Q: What does optB88-vdW give for NaH3O2 (Pbca)?
A: The calculated band gap is 4.55 eV.

Task: estimate the HSE06 hybrid DFT result for the (110) surface plane of Ba4GaO (Pmn2_1) (d_slab = 12.4 Å).
Answer: calculated band gap 0.00 eV

Q: What does HSE06 hybrid DFT give for the (101) surface plane of NiAu (P4/nmm) (d_slab = 10.4 Å)?
A: The calculated band gap is 0.00 eV.

Task: estimate the r2SCAN+SOC result for the (0001) surface plane of ZrZn3 (P6_3/mmc) (d_slab = 8.6 Å).
Answer: calculated band gap 0.00 eV

Task: estimate the SG4 result for B5N4As (I-4m2).
Answer: calculated band gap 0.00 eV

Task: estimate the PBEsol+DMFT result for PbRu2O6 (P-31m).
Answer: calculated band gap 0.00 eV

Task: estimate the HSE06 hybrid DFT result for the (110) surface of Ta6Ru5Rh (C2/m) (8.1 Å film).
Answer: calculated band gap 0.00 eV

Task: estimate the HISS result for a 2D sheet of Ga4TeSeS2 (Pm) (N = 2 layers).
Answer: calculated band gap 2.36 eV

Q: What does HSEsol give for the (111) surface plane of Rb2PdI6 (Fm-3m) (d_slab = 12.8 Å)?
A: The calculated band gap is 0.79 eV.

Task: estimate the r2SCAN meta-GGA result for the (110) surface of ScCu2Al (Fm-3m) (4.3 Å film).
Answer: calculated band gap 0.00 eV

Q: What does MS1 give for LaAuS2 (Pmma)?
A: The calculated band gap is 0.24 eV.

Task: estimate the GW (G0W0 from r2SCAN) result for MgPb2SnSe4 (Cmmm).
Answer: calculated band gap 0.90 eV

Task: estimate the DFT (PBEsol) result for NiRhCo8Pt (Cm).
Answer: calculated band gap 0.00 eV

Task: estimate the HSE06 hybrid DFT result for the (001) surface plane of RhCo2 (P4/nmm) (d_slab = 10.4 Å).
Answer: calculated band gap 0.00 eV

Task: estimate the HSEsol result for Y10CdAg (I4/mmm).
Answer: calculated band gap 0.00 eV

Task: estimate the r2SCAN meta-GGA result for the (11-20) surface of KHS (R3m) (7.4 Å film).
Answer: calculated band gap 3.63 eV

Q: What does MS-PBEl give for a slab model of the (001) surface of FeCo6Ni2 (roughly 10 angstroms thick, using the ordered phase's crystallographic axes)?
A: The calculated band gap is 0.00 eV.

Task: estimate the r2SCAN+D3(BJ)-ATM result for chalcopyrite CuBSe2.
Answer: calculated band gap 1.69 eV

Q: What does HSE06 hybrid DFT give for the (001) surface plane of Hf2Mo2C3 (C2/m) (d_slab = 5.2 Å)?
A: The calculated band gap is 0.00 eV.

Task: estimate the DFT (PBEsol) result for the (100) surface plane of CaNi4Sb2 (P4_2/mnm) (d_slab = 7.5 Å).
Answer: calculated band gap 0.00 eV

Task: estimate the HSE06 hybrid DFT result for HfPd5Cu2 (I4/mmm).
Answer: calculated band gap 0.00 eV

Task: estimate the HISS result for the (110) surface of Rb2Ni3S4 (Fmmm) (7.5 Å film).
Answer: calculated band gap 0.71 eV

Q: What does HSE06 hybrid DFT give for the (311) surface plane of antifluorite Li2O (d_slab = 9.7 Å)?
A: The calculated band gap is 3.88 eV.
In experiments on bulk Li2O (Fm-3m), the band gap is 8.0 eV.

Task: estimate the r2SCAN+rVV10 result for the (110) surface plane of MgRuCoSi (F-43m) (d_slab = 10.3 Å).
Answer: calculated band gap 0.00 eV

Task: estimate the DFT (PBEsol) result for the (100) surface plane of Ca2CuO2Cl2 (I4/mmm) (d_slab = 3.8 Å).
Answer: calculated band gap 0.00 eV
In experiments on bulk Ca2CuO2Cl2 (I4/mmm), the band gap is 2.0 eV (single crystal, 77 K, scanning tunnelling spectroscopy).

Q: What does DFT (PBEsol) give for the (010) surface of BiAs3Se6 (P21/m) (7.7 Å film)?
A: The calculated band gap is 0.66 eV.

Task: estimate the r2SCAN meta-GGA result for the (010) surface of TiMo8 (C2/m) (8.8 Å film).
Answer: calculated band gap 0.00 eV

Q: What does LDA (VWN) give for Ti3Ta2NbGeSi2 (Amm2)?
A: The calculated band gap is 0.00 eV.

Task: estimate the HSE06 hybrid DFT result for the (110) surface of MnRhNiGa (F-43m) (4.2 Å film).
Answer: calculated band gap 0.00 eV

Q: What does MN15 give for Sr2Bi2Cu2S4TeSe (Amm2)?
A: The calculated band gap is 2.93 eV.

Q: What does evGW@r2SCAN give for NaAlSe2 (I-42d)?
A: The calculated band gap is 4.79 eV.

Task: estimate the HSE06 hybrid DFT result for the (100) surface of W4Mn (I4/m) (10.3 Å film).
Answer: calculated band gap 0.00 eV